First-principles data

Q: What does PBEsol give for SrTiNi2Zn (Amm2, no. 38) (+2% (001) biaxial strain)?
A: The density of states within about 0.2 eV of the Fermi level is 0.900 states/eV per atom, the energy relative to the unstrained cell is 2.635 meV/atom and the mean in-plane stress, positive in tension is 1.220 GPa.

Task: estimate the optB86b-vdW result for LaCo2Si (R-3m, no. 166) (in the unit cell of LaPt2Si).
Answer: density of states within about 0.2 eV of the Fermi level 1.175 states/eV per atom, mean Fermi velocity 2.081 10⁵ m/s and largest spin moment on one atom 0.029 μB

Q: What does PBE give for Co2Ag3Cu (P2/m, no. 10) (at p = 1.5 GPa)?
A: The density of states within about 0.2 eV of the Fermi level is 0.881 states/eV per atom, the spin polarisation near the Fermi level is -66.13 % and the largest spin moment on one atom is 1.732 μB.

Task: estimate the r2SCAN result for Au3Se2 (P-42_1m, no. 113).
Answer: density of states within about 0.2 eV of the Fermi level 0.749 states/eV per atom

Q: What does r2SCAN give for hcp vanadium?
A: The density of states within about 0.2 eV of the Fermi level is 1.693 states/eV per atom.

Q: What does PBE give for WReO6 (P4/mmm) (at 9 GPa)?
A: The density of states within about 0.2 eV of the Fermi level is 0.165 states/eV per atom.

In the lab, TiAu (orthorhombic Pmma) shows an ordered moment of 0.15 μB (for Ti, neutron diffraction).
Task: estimate the PBE result for B2 TiAu (Pm-3m).
Answer: density of states within about 0.2 eV of the Fermi level 1.174 states/eV per atom, spin polarisation near the Fermi level 28.84 % and largest spin moment on one atom 1.110 μB

Q: What does rVV10 give for SnCdSeTe (R3m, no. 160)?
A: The density of states within about 0.2 eV of the Fermi level is 0.147 states/eV per atom and the mean Fermi velocity is 4.691 10⁵ m/s.

Task: estimate the LDA result for vacancy-ordered double perovskite Rb2WCl6.
Answer: density of states within about 0.2 eV of the Fermi level 1.130 states/eV per atom

Task: estimate the PBE result for NiAs-type molybdenum mononitride.
Answer: density of states within about 0.2 eV of the Fermi level 0.840 states/eV per atom and mean Fermi velocity 3.554 10⁵ m/s

Task: estimate the r2SCAN+rVV10 result for Cu3Au3Sn2 (R-3m, no. 166).
Answer: density of states within about 0.2 eV of the Fermi level 0.243 states/eV per atom

Q: What does PBEsol give for FePtPd2Ni4 (P4mm)?
A: The density of states within about 0.2 eV of the Fermi level is 1.255 states/eV per atom, the spin polarisation near the Fermi level is -52.03 % and the largest spin moment on one atom is 2.956 μB.

Task: estimate the r2SCAN+rVV10 result for NbWSe4 (P-6m2, no. 187) (-4.5% [1-100] uniaxial strain, lateral dimensions fixed).
Answer: density of states within about 0.2 eV of the Fermi level 0.443 states/eV per atom, energy relative to the unstrained cell 25.33 meV/atom and uniaxial stress, positive in tension -8.641 GPa

Task: estimate the rSCAN result for a sheet of YCl.
Answer: density of states within about 0.2 eV of the Fermi level 1.765 states/eV per atom

Task: estimate the r2SCAN result for LaMnGa2 (P4/mmm, no. 123) (-2.4% (001) biaxial strain).
Answer: density of states within about 0.2 eV of the Fermi level 0.469 states/eV per atom, mean Fermi velocity 4.385 10⁵ m/s, spin polarisation near the Fermi level -28.61 % and largest spin moment on one atom 3.702 μB

Task: estimate the PBEsol result for ω-niobium metal.
Answer: density of states within about 0.2 eV of the Fermi level 0.923 states/eV per atom and mean Fermi velocity 4.653 10⁵ m/s

Q: What does LAK give for IrCuAl2 (P4/mmm, no. 123) (at p = 4 GPa)?
A: The density of states within about 0.2 eV of the Fermi level is 0.248 states/eV per atom and the mean Fermi velocity is 7.033 10⁵ m/s.

Task: estimate the r2SCAN result for LiAgB2C2 (P-3m1, no. 164).
Answer: density of states within about 0.2 eV of the Fermi level 0.057 states/eV per atom

Q: What does PBEsol give for HfVSiGe (Pmm2, no. 25) (in the unit cell of TiVSiGe)?
A: The density of states within about 0.2 eV of the Fermi level is 0.595 states/eV per atom.

Task: estimate the SCAN result for CoCuAl (F-43m, no. 216).
Answer: density of states within about 0.2 eV of the Fermi level 1.063 states/eV per atom, mean Fermi velocity 3.120 10⁵ m/s, spin polarisation near the Fermi level -64.01 % and largest spin moment on one atom 1.643 μB

Task: estimate the PBEsol result for Si4Ge3C (P-43m, no. 215) (remark: doubtful).
Answer: density of states within about 0.2 eV of the Fermi level 0.057 states/eV per atom

Q: What does LDA give for HfTaN2 (P-6m2, no. 187)?
A: The density of states within about 0.2 eV of the Fermi level is 0.312 states/eV per atom and the mean Fermi velocity is 5.058 10⁵ m/s.

Task: estimate the LDA result for niobium diselenide (NbSe2) (P6_3/mmc, no. 194).
Answer: density of states within about 0.2 eV of the Fermi level 0.830 states/eV per atom

Task: estimate the PBEsol result for hcp lutetium.
Answer: density of states within about 0.2 eV of the Fermi level 1.594 states/eV per atom and mean Fermi velocity 3.315 10⁵ m/s